Simulation summary

trigonal Al8As3P4Sb (No. 156) by GFN1-xTB (tight binding) -> min. optical phonon freq. at Γ (imag. as negative) 12.48 cm⁻¹
monoclinic F4KTl3 (No. 6) by MS0 -> mean atomic volume 21.3 Å3/atom
tetragonal In2MgS4 (No. 121), constrained to the MgIn2Se4 lattice by r2SCAN -> ε(0) 8.4
rhombohedral Ge3Pb5Si2 (No. 160), constrained to the Sn5Ge3Si2 lattice by PBEsol (remark: doubtful) -> DOS within ~0.2 eV of E_F 0.439 states/eV per atom
Ba4Zr3PbO12 (Im-3m), +0.8% uniaxial strain along [111] by PBEsol -> E(ε) − E(0) 0.588 meV/atom, uniaxial stress (+ tensile, − compressive) 1.586 GPa
monoclinic In8PbSn (No. 12), -0.8% isotropic strain within the (010) plane by r2SCAN -> unit-cell parameter a 27.98 Å, lattice parameter b 3.516 Å, unit-cell parameter c 5.567 Å, D_calc 7.696 g/cm^3, mean distance to the closest neighbouring atom 3.245 Å, minimum first-shell coordination distance d_min of Sn 3.274 Å
orthorhombic MoP4Ta2W (No. 25) by HSE06 -> calculated band gap 0.00 eV
Sr2CdO3 (I4/mmm) by HLE17 (remark: doubtful) -> harmonic mean of the directional hole effective masses 1.716 m_e
hexagonal AsBe2Na2Sb (No. 187), superlattice with 1/1 periodicity by r2SCAN+D3(BJ) -> mean high-frequency relative permittivity 8.009, directionally averaged long-wavelength refractive index 2.830
rhombohedral Ag3AuInLa (No. 160) by MACE-MPA-0 (machine-learned potential) -> Voigt–Reuss–Hill shear modulus 20.95 GPa, Young's modulus E in the Hill approximation 57.29 GPa, largest normal-mode wavenumber at the simulation cell's Brillouin-zone center 194.3 cm⁻¹, Hill-averaged Poisson ratio 0.367, polycrystalline longitudinal elastic wave velocity v_l 3.168 km/s, polycrystalline transverse sound velocity 1.451 km/s
hexagonal AlCHfTa (No. 187) by r2SCAN -> calculated band gap 0.00 eV
tetragonal In2MgSe4 (No. 121) by PBEsol (remark: doubtful) -> ε(0) 10.5
ilmenite-type ZnSnO3 (R-3), +3% biaxial strain in the (0001) plane, other dimensions held by HSE06 -> calculated band gap 2.89 eV; vs lab value: unstrained ZnSnO3 (R-3): band gap 3.7 eV (powder, optical absorption)
NiAs-type BaO (No. 194), uniaxial [1-100] strain of -1.2% by B3LYP -> min. optical phonon freq. at Γ (imag. as negative) 73.76 cm⁻¹
tetragonal Mo2NiRu (No. 123) by PET-OMat-S (machine-learned potential) -> bulk modulus B_0 259 GPa
spinel O4V2Zn by WC (remark: not the ground state) -> calculated band gap 0.00 eV